Compound & Symmetry & System & Theory & Computed energy gap [eV] & experiment \\
\hline
Li$_{4}$SSe & R$\bar{3}$m, No. 166 & - & BLYP+D3 & 3.34 & - \\
CdAt2 & R-3m & at 2 GPa & LDA & 1.02 & - \\
Hg$_{2}$SSe & P$\bar{4}$m2, No. 115 & - & CAM-B3LYP & 2.37 & - \\
S$_{6}$SnTaTi & P3m1, No. 156 & - & r2SCAN+rVV10 & 0.00 & - \\
rhombohedral potassium niobate & - & (10$\bar{1}$0)-plane biaxial strain: +0.5% & vdW-DF & 2.34 & - \\
Sr2Au2ZnSi5 & Amm2 & +0.5% uniaxial strain along [100] & mBEEF & 0.00 & - \\
montroydite (mercuric oxide) & Pnma, No. 62 & (001)-plane biaxial strain: -2% & HISS & 3.23 & unstrained HgO (Pnma): band gap = 1.9 eV (powder) \\
dicobalt carbide (Co$_{2}$C) & Pnnm, No. 58 & (001) in-plane biaxial strain of -2.25%, no out-of-plane cell relaxation & MS-B86bl & 0.00 & - \\